{"compound": "Mg6LaCa5", "space_group": "Immm", "method": "DFT (r2SCAN)", "44 component of the elastic stiffness tensor in Voigt notation [GPa]": 27.3, "55 component of the elastic stiffness tensor in Voigt notation [GPa]": 5.1, "66 component of the elastic stiffness tensor in Voigt notation [GPa]": 27.7}
{"compound": "Ni2PaThAs2", "space_group": "P-3m1", "method": "DFT (r2SCAN)", "number of 5f electrons per protactinium atom in filled states": 1.6, "Pa 5f-band center vs. E_F (occupied states) [eV]": -1.43, "number of 3d electrons per nickel atom in filled states": 8.8, "Ni 3d-band center vs. E_F (occupied states) [eV]": -2.43, "number of 4s electrons per arsenic atom in filled states": 1.4, "As 4s-band center vs. E_F (occupied states) [eV]": -11.87}
{"compound": "ordered Cs0.8Rb0.2I", "space_group": "I4/mmm", "method": "r2SCAN+rVV10", "E above hull [meV per atom]": 38, "energy of cohesion [eV atom⁻¹]": 2.87, "calculated density [g cm⁻³]": 3.77, "ΔE_f with SOC [eV atom⁻¹]": -1.734}
{"compound": "GaMn3C2", "space_group": "P63/mmc", "method": "DFT (r2SCAN)", "bare Drude plasma energy [eV]": 3.03, "smallest principal value of unscreened ħω_p [eV]": 0.98, "lowest plasmon energy [eV]": 12.91, "solar absorptivity of the opaque material [%]": 46, "daylight transmission at 10 nm thickness [%]": 19, "hyperbolic bandwidth [eV]": 0.00}
{"compound": "SnPd7Sb2", "space_group": "I4/mmm", "method": "DFT (r2SCAN)", "interband imaginary permittivity ε″ at 3 eV": 9.3, "interband imaginary permittivity ε″ at 5 eV": 6.0}
{"compound": "BaGd2Sc2O7", "space_group": "P42/mnm", "method": "DFT (r2SCAN)", "average Bader charge of Ba [e]": 1.54, "average Bader charge of Gd [e]": 2.13, "average Bader charge of Sc [e]": 2.06, "average Bader charge of O [e]": -1.42}
{"compound": "AlNbNi2", "space_group": "Fm-3m", "method": "DFT (r2SCAN)", "remark": "metallic, and in good metals electrons carry most of the heat", "bulk-to-shear modulus ratio": 3.27, "longitudinal speed of sound [km/s]": 6.11, "S-wave velocity V_S [km/s]": 2.85, "Debye velocity [km/s]": 3.21, "characteristic Debye temperature Θ [K]": 405, "minimum phonon thermal conductivity [W m⁻¹ K⁻¹]": 1.2, "experiment": "Debye temperature 280 K (calorimetric, low-temperature specific heat)"}
{"compound": "Pt3NiSc2", "space_group": "Cmmm", "method": "DFT (r2SCAN)", "number of 3d electrons per scandium atom in filled states": 1.9, "Sc 3d-band center vs. E_F (occupied states) [eV]": -3.06, "number of 3d electrons per nickel atom in filled states": 8.9, "Ni 3d-band center vs. E_F (occupied states) [eV]": -1.46, "number of 5d electrons per platinum atom in filled states": 9.0, "Pt 5d-band center vs. E_F (occupied states) [eV]": -3.74}
{"compound": "Al4V2Zr", "space_group": "I4/mmm", "method": "DFT (r2SCAN)", "mean atomic volume [Å^3/atom]": 16}
{"compound": "MoZr6Sb2", "space_group": "P-62m", "method": "DFT (r2SCAN)", "modulus of rigidity (G) [GPa]": 49.9, "Young's modulus E [GPa]": 131, "Poisson ratio": 0.31, "calculated density [g cm⁻³]": 7.43, "hydrostatic bulk modulus [GPa]": 115, "A_U": 0.56}
{"compound": "Al28Ta", "space_group": "I-43m", "method": "DFT (r2SCAN)", "Ta 5d partial density of states at the Fermi level per eV per Ta atom": 1.37, "Al 3p partial density of states at the Fermi level per eV per Al atom": 0.28}
{"compound": "PdCu2SiTe4", "space_group": "I-42m", "method": "r2SCAN+rVV10", "density of states at the Fermi level [per eV per atom]": 0.53}